Calculated properties

crystal	space group	case	functional	remark	result	observed
cubic AuSn$_{3}$	Pm$\bar{3}$m	fixed AuCu$_{3}$ cell	DFT-PBEsol	-	D(E) averaged from about 0.2 eV below to about 0.2 eV above E$_{F}$ 0.299 states/eV per atom; average v$_{F}$ 12.44 10⁵ m/s	-
gray tin (elemental tin)	-	+1.5% equibiaxial strain in (001)	DFT-PBE	-	D(E) averaged from about 0.2 eV below to about 0.2 eV above E$_{F}$ 0.106 states/eV per atom; strain energy 2.679 meV/atom; ⟨σ$_{∥}$⟩ (tension positive) 0.759 GPa	-
CsCl-type rhodium aluminide	-	at 4.5 gigapascals	AM05	-	D(E) averaged from about 0.2 eV below to about 0.2 eV above E$_{F}$ 0.250 states/eV per atom; average v$_{F}$ 5.918 10⁵ m/s; direction-averaged ω$_{p}$ 4.964 eV; mean ρ$_{0}$ × λ over crystal directions 16.95 10⁻¹⁶ Ω m²	-
HfPd2Ga	Fm-3m	on the lattice of HfPd2Al	DFT (LDA)	-	D(E) averaged from about 0.2 eV below to about 0.2 eV above E$_{F}$ 0.567 states/eV per atom; average v$_{F}$ 4.497 10⁵ m/s	-
RuCu2Al	P-3m1	-	DFT-PBEsol	-	D(E) averaged from about 0.2 eV below to about 0.2 eV above E$_{F}$ 0.809 states/eV per atom; G$_{VRH}$ 73.98 GPa; polycrystalline Young's modulus (Hill) 195.3 GPa; elastic constant C$_{11}$ 291.1 GPa; elastic constant C$_{12}$ 162.3 GPa; elastic constant C$_{13}$ 96.61 GPa	-
hcp zinc metal	-	at 4 gigapascals	DFT-PBE	-	D(E) averaged from about 0.2 eV below to about 0.2 eV above E$_{F}$ 0.190 states/eV per atom; average v$_{F}$ 14.72 10⁵ m/s	-
trigonal Ga$_{2}$NP	P3m1	-	revTPSS	-	D(E) averaged from about 0.2 eV below to about 0.2 eV above E$_{F}$ 0.082 states/eV per atom	-
CsCl-type MgAg	-	+0.8% equibiaxial strain in (110)	DFT-PBE	-	D(E) averaged from about 0.2 eV below to about 0.2 eV above E$_{F}$ 0.290 states/eV per atom; average v$_{F}$ 12.62 10⁵ m/s; direction-averaged ω$_{p}$ 8.384 eV; mean ρ$_{0}$ × λ over crystal directions 9.329 10⁻¹⁶ Ω m²; ⟨σ$_{∥}$⟩ (tension positive) 0.993 GPa	-
cubic TiW$_{7}$	Im$\bar{3}$m	-	rVV10	doubtful	D(E) averaged from about 0.2 eV below to about 0.2 eV above E$_{F}$ 0.400 states/eV per atom	-
cubic AuAgCd$_{2}$	Fm$\bar{3}$m	-	vdW-DF-cx	-	D(E) averaged from about 0.2 eV below to about 0.2 eV above E$_{F}$ 0.242 states/eV per atom; average v$_{F}$ 14.92 10⁵ m/s; G$_{VRH}$ 27.09 GPa; polycrystalline Young's modulus (Hill) 75.18 GPa; elastic constant C$_{11}$ 118.9 GPa; elastic constant C$_{12}$ 107.8 GPa	-
alpha-tantalum metal	-	at 1.5 gigapascals	DFT (r2SCAN)	-	D(E) averaged from about 0.2 eV below to about 0.2 eV above E$_{F}$ 1.242 states/eV per atom; average v$_{F}$ 6.247 10⁵ m/s; direction-averaged ω$_{p}$ 8.945 eV; mean ρ$_{0}$ × λ over crystal directions 4.288 10⁻¹⁶ Ω m²	Ta (Im-3m) at ambient pressure: plasma energy 7.2 eV (295 K, Drude fit)
trigonal Ti$_{3}$WAl$_{2}$C$_{2}$	P3m1	-	WC	-	D(E) averaged from about 0.2 eV below to about 0.2 eV above E$_{F}$ 0.356 states/eV per atom	-
TaRuCo2	P4/mmm	-	DFT (LDA)	-	D(E) averaged from about 0.2 eV below to about 0.2 eV above E$_{F}$ 1.036 states/eV per atom; average v$_{F}$ 3.248 10⁵ m/s	-
hexagonal LaAuSn	P6$_{3}$mc	-	DFT-PBEsol	doubtful	D(E) averaged from about 0.2 eV below to about 0.2 eV above E$_{F}$ 0.129 states/eV per atom	-
rhombohedral TiNbC$_{2}$	R$\bar{3}$m	fixed TiCrC$_{2}$ cell	DFT-PBEsol	-	D(E) averaged from about 0.2 eV below to about 0.2 eV above E$_{F}$ 0.273 states/eV per atom; average v$_{F}$ 6.814 10⁵ m/s	-
PtCoO$_{2}$ delafossite	-	+4.5% biaxial strain parallel to (0001), zero out-of-plane strain	DFT-PBEsol	-	D(E) averaged from about 0.2 eV below to about 0.2 eV above E$_{F}$ 0.169 states/eV per atom; direction-averaged ω$_{p}$ 4.253 eV; bare in-plane plasma frequency ω$_{p}$,ab 5.208 eV; ab-plane ρ × λ 15.50 10⁻¹⁶ Ω m²; strain energy 61.59 meV/atom; ⟨σ$_{∥}$⟩ (tension positive) 19.44 GPa	-
AlB2-type yttrium diboride	-	at 8 gigapascals	DFT-PBE	-	D(E) averaged from about 0.2 eV below to about 0.2 eV above E$_{F}$ 0.321 states/eV per atom; average v$_{F}$ 6.033 10⁵ m/s	-
orthorhombic Zr$_{3}$NbN$_{4}$	Cmmm	-	DFT (r2SCAN)	-	D(E) averaged from about 0.2 eV below to about 0.2 eV above E$_{F}$ 0.380 states/eV per atom	-
tetragonal ZrRuCoSi$_{2}$	I$\bar{4}$m2	-	DFT (r2SCAN)	doubtful: the average over energy may be far from the value at the Fermi level itself, and can even change the other way	D(E) averaged from about 0.2 eV below to about 0.2 eV above E$_{F}$ 0.433 states/eV per atom	-
infinite-layer CaCuO$_{2}$	-	-1% equibiaxial strain in (100)	DFT-PBEsol	-	D(E) averaged from about 0.2 eV below to about 0.2 eV above E$_{F}$ 0.176 states/eV per atom; average v$_{F}$ 6.673 10⁵ m/s; direction-averaged ω$_{p}$ 4.383 eV; mean ρ$_{0}$ × λ over crystal directions 18.05 10⁻¹⁶ Ω m²; strain energy 1.740 meV/atom; ⟨σ$_{∥}$⟩ (tension positive) -2.478 GPa	-
cubic titanium monocarbide	-	-	DFT (r2SCAN)	-	D(E) averaged from about 0.2 eV below to about 0.2 eV above E$_{F}$ 0.128 states/eV per atom; G$_{VRH}$ 193.8 GPa; polycrystalline Young's modulus (Hill) 466.8 GPa; elastic constant C$_{11}$ 531.8 GPa; elastic constant C$_{12}$ 128.2 GPa; elastic constant C$_{44}$ 188.7 GPa	shear modulus 178 GPa (ceramic, 96% dense, pulse-echo ultrasonic), Young's modulus 470 GPa (fcc), C11 500 GPa (cubic, single crystal, 298 K), C12 113 GPa, C44 175 GPa (cubic, single crystal, 298 K)
Hf2TiC3	P-3m1	-	DFT (LDA)	-	D(E) averaged from about 0.2 eV below to about 0.2 eV above E$_{F}$ 0.145 states/eV per atom; G$_{VRH}$ 192.8 GPa; polycrystalline Young's modulus (Hill) 466.3 GPa; elastic constant C$_{11}$ 517.2 GPa; elastic constant C$_{12}$ 134.6 GPa; elastic constant C$_{13}$ 151.3 GPa	-
trigonal NbAlC$_{2}$	P3m1	-	DFT-PBE	doubtful: the cell's symmetry or starting geometry may have kept it from a lower structure	D(E) averaged from about 0.2 eV below to about 0.2 eV above E$_{F}$ 0.282 states/eV per atom; average v$_{F}$ 4.073 10⁵ m/s	-
tetragonal RhIrAl$_{2}$	P4/mmm	-	DFT (r2SCAN)	-	D(E) averaged from about 0.2 eV below to about 0.2 eV above E$_{F}$ 0.241 states/eV per atom; average v$_{F}$ 4.786 10⁵ m/s; G$_{VRH}$ 113.0 GPa; polycrystalline Young's modulus (Hill) 291.7 GPa; elastic constant C$_{11}$ 356.1 GPa; elastic constant C$_{12}$ 167.0 GPa	-